In experiments on unstrained AlSb (F-43m), the band gap is 1.6 eV. r2SCAN+D3(BJ) gives wurtzite AlSb [P63mc] (+1.2% biaxial strain in the (0001) plane) a calculated band gap of 1.15 eV.
GGA-PBE predicts that the strontium iron zirconium oxide SrFe2ZrO6 [P4/mmm] has a calculated band gap of 0.00 eV.
GW (G₀W₀@PBE) predicts that the lead tin titanium oxide Pb2SnTiO6 [P4mm] has a calculated band gap of 2.41 eV.
HSE06@PBE predicts that the indium gallium aluminum oxide In2GaAlO6 [Cm] (ε_[010] = +1.5%, uniaxial) has a calculated band gap of 3.48 eV.
GGA-PBE predicts that the hafnium molybdenum nitride HfMoN2 [P-6] (ε_[0001] = +2%, uniaxial) has a calculated band gap of 0.00 eV.
HSE06@PBE predicts that Sr2TeCl2 [Ibam] has a calculated band gap of 3.36 eV.
r²SCAN gives the yttrium scandium aluminum oxide YScAl2O6 [P-3m1] a calculated band gap of 4.55 eV.
r²SCAN predicts that the strontium indium phosphide SrIn2P2 [P6_3/mmc] has a calculated band gap of 0.74 eV.
GGA-PBEsol predicts that the Ca-Zr-Pd-Bi compound CaZrPd4Bi2 [R-3m] ((0001) in-plane biaxial strain of +1%) has a calculated band gap of 0.00 eV.
Experimentally, unstrained BP (F-43m) has a band gap of 2.0 eV (298 K). PBE0@PBE predicts that boron monophosphide [F-43m] (using the BAs cell parameters) has a calculated band gap of 2.78 eV.
GGA-PBEsol gives rock-salt tantalum(IV) carbide (ε_[001] = -1.5%, uniaxial) a calculated band gap of 0.00 eV.
GGA-PBEsol predicts that the hafnium titanium silicide HfTi3Si8 [Amm2] ([100], [010] shear strain component = +6.75%) has a calculated band gap of 0.00 eV.